Computed values

- Zr6GaP2 (space group #189), +3% (0001) biaxial strain: r²SCAN theoretical electronic band gap 0.00 eV
- titanite-type CaGe2O5 (space group #15), at 8 gigapascals: GLLB-SC hole effective mass (harmonic mean over directions) 2.938 m0
- Zn3STe2 (space group #44): GGA-PBEsol frequency of the lowest Γ-point optical mode (negative values denote imaginary frequencies) 54.44 cm-1
- Sr2IrO4 (space group #139): r²SCAN polycrystalline P-wave velocity 5.689 km/s, transverse wave speed cT in a polycrystalline solid 3.035 km/s, Debye temperature from elastic wave velocities 420.5 K
- FeCo2Ga (space group Fm-3m), at 6 GPa: WC DOS within ~0.2 eV of EF 0.282 states/eV per atom, mean Fermi speed 5.984 10⁵ m/s, spin polarization near the Fermi level 52.71 %, maximum spin magnetic moment on a single atom 2.722 Bohr magnetons
- BaLaTi2O5 (space group #123): GGA-PBEsol theoretical electronic band gap 0.00 eV
- ordered NaSi0.75Ge0.25 (space group #25), +0.5% (010) biaxial strain: GGA-PBEsol DOS within ~0.2 eV of EF 0.268 states/eV per atom, total energy per atom referenced to zero strain 0.336 meV atom⁻¹, average in-plane stress (σxx + σyy)/2 (tensile > 0) 0.410 GPa
- YPt2Zn3 (space group #191): PET-OMat-S (machine-learned potential) atomic volume 17.5 Å³/atom
- Na2LiCu3C6 (space group R32): N12-SX theoretical direct band gap 2.767 eV
- TiNbMo6 (space group #123), shear strain of +3% between the [110] and [001] directions: rMS-RPBEl DOS within ~0.2 eV of EF 0.598 states/eV per atom
- ordered Cd0.6Zn0.4Te (space group #8), +0.8% (100) biaxial strain: r²SCAN atomic volume 32.7 Å³/atom
- Pb3Sn3SSe5 (space group #156): M06-SX theoretical direct band gap 0.443 eV
- Cd4MgSTe4 (space group R3m): HSE06 theoretical direct band gap 1.253 eV, hole effective mass (harmonic mean over directions) 0.309 m0
- Cs3Rb2CuBiSb (space group #160): revTPSS effective mass of electrons 0.18 m0
- CeLi2In (space group P4/mmm), P4/mmm order with 67% unlike pairs: GGA-PBEsol DOS within ~0.4 eV of EF 2.086 states/eV per atom, spin polarization near the Fermi level 53.86 %, maximum spin magnetic moment on a single atom 0.934 Bohr magnetons, total-energy difference E − E(ordered Fm-3m) 210.4 meV atom⁻¹
- ordered MnSe0.5Te0.5 (space group #156), at the lattice parameters of Cd2SeTe: MACE-MPA-0 (machine-learned potential) single-crystal elastic constant C44 15.35 GPa, VRH Poisson's ratio 0.284, polycrystalline P-wave velocity 3.710 km/s, transverse wave speed cT in a polycrystalline solid 2.038 km/s, Debye temperature from elastic wave velocities 209.8 K
- MgHf2Ni9 (space group #123), +0.8% (001) biaxial strain: GGA-PBEsol net magnetic moment μ 0.07 μ_B/atom
- Na2CoSe2 (space group Ibam), spins 120° spiral: GGA-PBEsol DOS within ~0.4 eV of EF 0.662 states/eV per atom, maximum spin magnetic moment on a single atom 2.031 Bohr magnetons, E − E(parallel-spin start) -19.94 meV per Co atom
- Cr2Se2ClI (space group #25): rev-vdW-DF2 net magnetic moment μ 1.00 μ_B/atom
- SrNbPSe2 (space group #123): r²SCAN formation energy from the elements -1.01 eV/atom
- Sc2O3 (space group #12), shear strain of +3.6% between the [001] and [010] directions: HSE06+BSE exciton binding energy (lowest direct state) 0.578 eV, lowest dipole-allowed exciton energy 5.126 eV, refractive index at 589 nm including excitonic effects 2.136 [experiment: unstrained Sc2O3 (Ia-3): refractive index 1.96 (polycrystal, at 1060 nm)]
- SiC (space group #91): r²SCAN theoretical density 2.997 g/cm3, ⟨dNN⟩ 1.827 Å, lattice parameter a 4.514 Å, lattice parameter c 4.362 Å, mean distance d_avg of the 4 nearest atoms from the C site 1.827 Å [experiment: SiC (phase not stated): density 3.217 g/cm³ (298 K)]
- YIrH6 (space group #166): PET-OMat-S (machine-learned potential) G_VRH 36.72 GPa, VRH Young's modulus 94.59 GPa, single-crystal elastic constant C11 138.5 GPa, single-crystal elastic constant C12 39.41 GPa, single-crystal elastic constant C13 42.79 GPa, single-crystal elastic constant C33 142.1 GPa
- YZnSn (space group #194), +0.5% (0001) biaxial strain: vdW-DF3-opt2 DOS within ~0.2 eV of EF 0.500 states/eV per atom